Within HSE06+BSE, C2H12B2N2 (space group P21/c) (at 6 GPa) is found to have a ground-state direct-exciton binding energy of 1.041 eV, an excitation energy of the lowest-lying bright excitonic state of 6.918 eV and an index of refraction n at a wavelength of 589 nm accounting for electron-hole attraction of 1.862.
Within PBEsol, Rb2CdTiO4 (space group I-4) (on the lattice of K2CdTiO4) is found to have a single-crystal elastic constant C11 of 120.3 GPa, a single-crystal elastic constant C12 of 64.79 GPa, a single-crystal elastic constant C13 of 64.76 GPa, a single-crystal elastic constant C33 of 49.55 GPa and a single-crystal elastic constant C44 of 16.02 GPa.
C6H16I2N2Pd (space group C2/c) (at 4 GPa) was studied in HSE06, where its average electron effective mass equals 1.02 mₑ.
Within rev-vdW-DF2, GeSb4Se7 (space group P-3m1) (+0.5% uniaxial strain along [1-100]) is found to have a calculated energy gap of 0.00 eV.
Within PET-OMAD-S (machine-learned potential), Y3NbO7 (space group Cmcm) (+1.6% biaxial strain in the (001) plane) is found to have a total energy per atom referenced to zero strain of 5.531 meV/atom and an average in-plane stress (tensile positive) of 4.209 GPa.
AgNi2VS4 (space group P-42m) (-1% biaxial strain in the (001) plane) was studied in v2-sregTM, where its magnetization M equals 0.24 μB/atom.
Zr4Co4AlIn (space group C2/m) was studied in PBEsol, where its ΔH_f equals -0.42 eV/atom.
Experiment gives BaSi2 (orthorhombic, Pnma) a highest zone-centre phonon of 486 cm⁻¹ (film, Raman microscopy). barium silicide (BaSi2) (space group P4332) was studied in r2SCAN (remark: without LO-TO splitting), where its ω_max(Γ) equals 351 cm^-1.